We ran GGA-PBEsol on NaH₂AlCO₅ (Imma) (+1% uniaxial strain along [001]) and found that its strain-induced change in total energy is 0.181 meV per atom and its longitudinal stress in uniaxial tension (+) or compression (−) is 0.703 GPa.

When rock-salt LaP (Fm-3m) (+3% biaxial strain in the (001) plane, other dimensions held) is calculated with PET-OMAD-S (machine-learned potential), the strain-induced change in total energy is 23.91 meV per atom and the average in-plane normal stress (+ tensile, − compressive) is 4.570 GPa.

When Sc4Al3N7 (R-3m) (-3% biaxial strain in the (0001) plane) is calculated with GGA-PBEsol, the atomic volume is 9.5 Å³ per atom.

We ran GGA-PBEsol on InSc₅N₆ (P2/m) and found that its directional harmonic mean hole mass ⟨1/mh*⟩⁻¹ is 0.415 mₑ.

When GeSn2 (P-3m1) (at 4.5 GPa) is calculated with PW91, the DOS near EF (about ±0.2 eV) is 0.073 states/eV per atom.

We ran MACE-MPA-0 (machine-learned potential) on TiPbBaO₄ (I4mm) (remark: without LO-TO splitting) and found that its top zone-centre optical mode is 510 cm⁻¹.

When baria (P6₃/mmc) is calculated with TPSS (remark: doubtful: it includes the strain energy of another functional's geometry), the relative energy (rocksalt phase = 0) is 16.90 meV per atom.

When B20 nickel monosilicide (P2₁3) is calculated with PET-MAD-S 1.6 (machine-learned potential), the Voigt–Reuss–Hill shear modulus is 17.20 GPa, the aggregate Young's modulus Y (VRH) is 49.85 GPa, the elastic stiffness constant C11 is 177.1 GPa, the elastic stiffness constant C12 is 157.3 GPa, the elastic stiffness constant C44 is 24.96 GPa and the Poisson's ratio (Hill) is 0.449. Experimentally, NiSi (Pnma) has a Young's modulus of 132 GPa (average in polycrystalline thin film).

When Ni6As2P (P-6) (+2.25% biaxial strain in the (0001) plane) is calculated with DFT-LDA, the computed E_gap is 0.00 eV.

When ordered Ge₀.₅Si₀.₅O₂ (C222₁) (+2% uniaxial strain along [001]) is calculated with GGA-PBE, the a is 7.170 Å, the unit-cell edge length b is 7.180 Å, the unit-cell edge length c is 7.255 Å, the volumetric mass density is 2.929 g/cm^3, the mean distance to the closest neighbouring atom is 1.656 Å and the shortest Si–neighbor distance in the first coordination shell is 1.635 Å.

When ordered Hf₀.₅Zr₀.₅O₂ (R3̄m) is calculated with AM05, the me* is 0.83 mₑ.

We ran GGA-PBE on 24R-SiC (R3m) (at 8 GPa) and found that its atomic volume is 10.1 Å³ per atom. Experimentally, SiC (24-layer polytype, R3m) at ambient pressure has a volume of 10.37 Å³/atom (diffraction).

When WC-type hafnium(III) nitride (at 5 GPa) is calculated with PET-MAD-S 1.6 (machine-learned potential), the ΔH relative to P63/mmc is 361.4 meV per atom.

We ran LAK on SiNb2N3 (P-3m1) (-3.6% biaxial strain in the (0001) plane, other dimensions held) and found that its DOS near EF (about ±0.4 eV) is 0.272 states/eV per atom.

When Na4Au2SbAs (Amm2) (-1.5% biaxial strain in the (100) plane) is calculated with GGA-PBE, the directional harmonic mean hole mass ⟨1/mh*⟩⁻¹ is 0.273 mₑ, the strain-induced change in total energy is 2.151 meV per atom and the average in-plane normal stress (+ tensile, − compressive) is -0.845 GPa.

We ran PET-OMat-S (machine-learned potential) on VSnGe₂ (P4̄m2) and found that its heat of formation is 0.50 eV atom⁻¹.

We ran vdW-DF-C09 on MoSi2-type CuHf₂ (+1.6% biaxial strain in the (001) plane) and found that its atomic volume is 18.3 Å³ per atom. Measurements on unstrained CuHf2 (I4/mmm) find a volume of 18.64 Å³/atom (diffraction).

When copper diphosphide (P2₁/c) is calculated with PET-OMAD-S+D3(BJ) (machine-learned potential), the atomic volume is 15.0 Å³ per atom. Experiment gives it a volume of 16.14 Å³/atom (diffraction).

When zinc monoxide is calculated with GGA-PBEsol, the atomic volume is 12.0 Å³ per atom. When it is measured, the volume is 11.90 Å³/atom (293 K, diffraction).

When Cd₃S₂Te (P3m1) is calculated with GGA-PBE, the computed E_gap is 0.00 eV.

When IrRuNa₄O₆ (C2) (at 4 GPa) is calculated with vdW-DF-cx, the maximum atom-resolved spin moment is 1.432 μB.

When tetragonal chromium monoboride is calculated with GGA-PBEsol, the DOS near EF (about ±0.2 eV) is 0.529 states/eV per atom.

We ran r²SCAN on TaSi (Cmmm) and found that its DOS near EF (about ±0.2 eV) is 0.388 states/eV per atom and its average band velocity magnitude at EF is 8.818 10⁵ m/s.

When layered α-lithium metaaluminate (-2.4% biaxial strain in the (0001) plane) is calculated with rigid-ion Morse (force field), the atomic volume is 7.7 Å³ per atom. Measurements on unstrained LiAlO2 (P41212) find a volume of 10.43 Å³/atom (345 K, diffraction).